formula; space group; case; observed; theory; remark; result
beta-FeB; Pnma; -; ordered moment = 1.1 μB (for Fe, 4 K, magnetisation); r2SCAN; -; "D(E) averaged from about 0.2 eV below to about 0.2 eV above EF 0.525 states/eV per atom; spin polarization near EF -44.91 %; maximum local spin moment 2.176 μB"
Ti2PtCuAl2; P-6m2; -; -; EAM (force field); -; "Hill shear modulus 19.56 GPa; E_Hill 54.88 GPa; C11 128.6 GPa; C12 87.22 GPa; C13 56.23 GPa; C33 196.7 GPa"
Mo2CuRuNi2Ga2; C222; -; -; LDA; -; D(E) averaged from about 0.2 eV below to about 0.2 eV above EF 0.788 states/eV per atom
InGaAl2Sb3As; #8; -; -; PBEsol; -; electron band mass 0.12 m₀
half-Heusler LuNiSb; #216; at 4 GPa; LuNiSb (F-43m) at ambient pressure: volume = 20.04 Å³/atom (diffraction); r2SCAN; -; average volume per atom 19 A^3/atom
Ge4P5N3; #146; -; -; optB88-vdW; -; formation energy 0.2 eV per atom
Ge2SSe; #122; -; -; r2SCAN; -; D(E) averaged from about 0.2 eV below to about 0.2 eV above EF 0.345 states/eV per atom
MnSbO2I; P21/m; -; -; r2SCAN; not the ground state; B0 33 GPa
Mg2HgZn5Se8; #156; [11-20] axis strained by +3%, remaining dimensions unchanged; -; GLLB-SC; -; calculated minimum direct band gap 1.295 eV
La2Pt2Hg; #71; -; -; HSE06; -; average volume per atom 24 A^3/atom
La2ScSbTe6; #8; -; -; optB86b-vdW; -; calculated band gap Eg 0.8 eV
TaPt2; Immm; -; -; PBEsol; -; B0 284 GPa
MgSc4Zr; P4/mmm; -; -; HSE06; doubtful: it includes the strain energy of another functional's geometry; formation energy 0.0 eV per atom
InAlP2; P3m1; +3% biaxial strain in the (0001) plane; Al0.5In0.5P (alloy, F-43m): smallest direct gap = 2.61 eV (film, 6e+17 carriers per cm³, p-type cladding layer in laser structure, photoreflectance); HSE06; -; calculated minimum direct band gap 2.065 eV
AgSb2Sn; #99; -; -; HSE06; -; formation energy 0.2 eV per atom
MgCd2S2Se; Imm2; -; -; HSE06; -; calculated minimum direct band gap 2.393 eV
YNi4Cu; #216; -; -; LDA (VWN); -; D(E) averaged from about 0.2 eV below to about 0.2 eV above EF 1.089 states/eV per atom
ZnAlBS4; #82; -; -; SevenNet-0 (machine-learned potential); -; "C44 35.47 GPa; Voigt-Reuss-Hill Poisson ratio ν_VRH 0.301; longitudinal sound velocity vl (polycrystalline) 5.619 km/s; shear sound speed (polycrystalline) 2.996 km/s; θD^el 371.9 K"
MgPd4Zn2Ga; #123; -; -; PBEsol; -; "C33 177.2 GPa; C44 81.98 GPa; Voigt-Reuss-Hill Poisson ratio ν_VRH 0.322; longitudinal sound velocity vl (polycrystalline) 4.889 km/s; shear sound speed (polycrystalline) 2.504 km/s; θD^el 344.6 K"
Hf2TiGeC4; P3m1; -; -; PBEsol; -; lowest q = 0 optical phonon frequency ν_opt (minus sign if imaginary) 55.21 cm^-1
BaBe2N2; I4/mcm; -; -; r2SCAN; -; B0 105 GPa
Al2PAs; #156; under uniaxial strain of +3% in the [0001] direction; -; r2SCAN; -; "E_strained − E_unstrained 9.452 meV/atom; uniaxial tensile stress (negative in compression) 4.654 GPa"
CsLiTe; #187; -; -; PBEsol; -; "ρ_calc 4.099 g cm⁻³; average nearest-neighbor distance 3.131 Å; cell length a 4.762 Å; lattice parameter c 5.517 Å; average of the 3 shortest interatomic distances from the Te site 2.749 Å"
MgZnCdSe3; #4; -; -; r2SCAN; -; electron band mass 0.16 m₀
LuTaN2O; #46; -; -; MACE-MPA-0 (machine-learned potential); doubtful; lowest q = 0 optical phonon frequency ν_opt (minus sign if imaginary) -33.33 cm^-1
MoSi; #221; -; -; PBEsol; without LO-TO splitting; highest phonon wavenumber at q = 0 (without LO–TO splitting) 289 cm^-1
SrIrAs; #194; -; -; r2SCAN; -; "ρ_calc 8.452 g cm⁻³; average nearest-neighbor distance 2.717 Å; cell length a 4.166 Å; lattice parameter c 9.275 Å; average of the 3 shortest interatomic distances from the Ir site 2.405 Å"
KLi2SbSe4; #121; -; -; mBEEF; -; electron band mass 0.67 m₀
MgZnO2; C2/m; -1% uniaxial strain along [010]; MgZnO2 (alloy, P63mc): band gap = 4.5 eV (film); LDA; -; calculated minimum direct band gap 2.473 eV
MgTiAg4; #65; -; -; r2SCAN; -; formation energy 0.0 eV per atom
SrAgZnGe2; I-4m2; -; -; PBEsol; -; formation energy -0.4 eV per atom
VTaP2; #26; -; -; PBEsol; doubtful; electron-phonon resistivity at 300 K 59 μΩ cm